First-principles data

According to SevenNet-0 (machine-learned potential), Co$_6$GaAl$_5$ (#65) has an energy of formation of -0.59 eV per atom. According to PBEsol+U, KMnCl$_3$ (#221) (-3% biaxial strain parallel to (111), zero out-of-plane strain) has a largest spin moment on one atom of 4.501 μB, an energy relative to the unstrained cell of 12.16 meV/atom and a mean in-plane stress, positive in tension of -2.770 GPa. In the lab, unstrained KMnCl3 (α, Pnma) shows an ordered moment of 4.6 μB (for Mn). At the PBEsol level, Ta$_5$CoSi$_2$ (#115) (keeping the V$_5$CoSi$_2$ lattice) shows a density of states within about 0.2 eV of the Fermi level of 0.486 states/eV per atom, a shear modulus (Hill average) of 197.0 GPa, a Young's modulus (Hill average) of 525.3 GPa, an elastic constant C11 of 928.6 GPa, an elastic constant C12 of 340.8 GPa and an elastic constant C13 of 318.9 GPa. According to PBEsol, AgRbK$_2$Cl$_4$ (#10) has a refractive index at 193 nm of 2.184, an extinction coefficient at 193 nm of 0.579 and a long-wavelength refractive index (mean over directions) of 1.657. At the MACE-MPA-0 (machine-learned potential) level, Pd$_2$PTe$_3$ (#164) (remark: without LO-TO splitting) shows a top optical phonon of 226 cm⁻¹. At the r2SCAN+rVV10 level, P (#10) shows a volume of 20.1 Å³ per atom. Experiment gives P (Cmce) a volume of 19.03 Å³/atom (293 K, diffraction). According to r2SCAN, Sc$_2$MnTeO$_8$ (#65) (opposite spins on successive (010) layers) has a volume of 11.3 Å³ per atom. At the HSE06 level, C$_6$H$_{28}$N$_6$S$_6$Si$_2$ (#2) shows a calculated band gap of 4.45 eV. According to PBEsol+DMFT, Y$_5$Ti$_3$N$_8$ (#166) (uniaxially strained by -0.8% along [1$\bar{1}$00]) has a largest lasting moment of a d shell in the paramagnet of 0.083 μB, a largest instantaneous moment of a d shell of 1.362 μB and a mass enhancement of the quasiparticles of 1.121. According to rMS-RPBEl, Cd$_2$InSn (#11) (keeping the Ag$_2$InSn lattice) has a density of states within about 0.4 eV of the Fermi level of 0.370 states/eV per atom. According to PBEsol, Sc$_5$MnPd$_4$ (#123) (ferromagnetic configuration) has an energy of formation of -0.69 eV per atom. At the PET-OMat-S (machine-learned potential) level, Rh4Ni3 (Cm) shows an energy of formation of 0.04 eV per atom. According to PBEsol, HfCu$_5$Au$_4$ (#12) has a density of states within about 0.2 eV of the Fermi level of 0.333 states/eV per atom. According to PET-OMAD-S (machine-learned potential), K$_4$Cu$_2$AsSb (#38) (remark: without LO-TO splitting) has a top optical phonon of 275 cm⁻¹. According to r2SCAN+rVV10, RuSe$_4$ (#12) has a density of states within about 0.2 eV of the Fermi level of 0.271 states/eV per atom. At the PBEsol level, Y$_6$Cu$_2$ZnAg$_3$ (#107) shows an elastic constant C33 of 109.4 GPa, an elastic constant C44 of 39.91 GPa, a Poisson's ratio (Hill average) of 0.307, a longitudinal speed of sound in a polycrystal of 4.237 km/s, a transverse speed of sound in a polycrystal of 2.236 km/s and an elastic Debye temperature of 266.3 K. At the PET-OMat-S (machine-learned potential) level, VMnAl$_2$ (#123) shows a bulk modulus of 140 GPa. At the HSE06 level, Pb$_3$STe$_2$ (#71) (+3% biaxial strain parallel to (010), zero out-of-plane strain) shows a mean distance to the nearest neighbour of 3.146 Å, a shortest distance from Pb to its first shell of neighbours of 3.094 Å and a longest distance from Pb to its first shell of neighbours of 3.374 Å. At the r2SCAN level, RuCo$_3$Ni$_3$ (#160) ((0001) in-plane biaxial strain of +0.75%) shows a lattice constant a of 2.546 Å, a lattice constant c of 42.64 Å, a density of 9.448 g/cm³, a mean distance to the nearest neighbour of 2.477 Å, a shortest distance from Ni to its first shell of neighbours of 2.464 Å and a longest distance from Ni to its first shell of neighbours of 2.546 Å. According to PBEsol, Mg3Nb6O11 (P-3m1) has a volume of 11.7 Å³ per atom. As measured, it has a volume of 11.80 Å³/atom (diffraction). According to PBEsol, CsClF$_6$ (#148) (remark: doubtful) has a mean electron mass of 2.91 electron masses. At the WC level, Bi-I ((10$\bar{1}$0) in-plane biaxial strain of -1%) shows a volume of 34.3 Å³ per atom. Experiment gives unstrained Bi (R-3m) a volume of 35.07 Å³/atom (78 K, diffraction). According to PBEsol, TiTaPt2AlCu3 (Pmm2) (-3% biaxial strain in the (001) plane, other dimensions held) has a density of states within about 0.2 eV of the Fermi level of 0.609 states/eV per atom, an energy relative to the unstrained cell of 35.40 meV/atom and a mean in-plane stress, positive in tension of -14.11 GPa. According to PET-OMat-S (machine-learned potential), SrPdNi4 (P-6m2) has a bulk modulus of 109 GPa. At the PBEsol level, Mn$_2$Ge$_4$SeTe$_5$ (#12) (remark: not the ground state) shows a calculated band gap of 0.00 eV. According to HSE12s+SOC, Ba2ZnGa (Imm2) has a mean Fermi velocity of 3.907 10⁵ m/s. At the r2SCAN level, Sn$_2$Se$_3$ (#148) shows an energy of formation of -0.37 eV per atom. At the PBEsol level, ScAuPd (#123) (remark: without LO-TO splitting) shows a top optical phonon of 235 cm⁻¹. According to HSE06, Ba$_2$PdNiSb$_2$ (#187) ((0001) in-plane biaxial strain of +2.4%) has a volume of 29.9 Å³ per atom. According to LDA, CaMo$_2$O$_4$ (#141) has a largest spin moment on one atom of 1.204 μB. At the PBEsol level, Nb4PbC2 (R-3m) shows a density of states within about 0.2 eV of the Fermi level of 0.644 states/eV per atom. At the SCAN+rVV10 level, C$_{22}$H$_{32}$Se$_4$ (#2) shows a calculated band gap of 1.60 eV.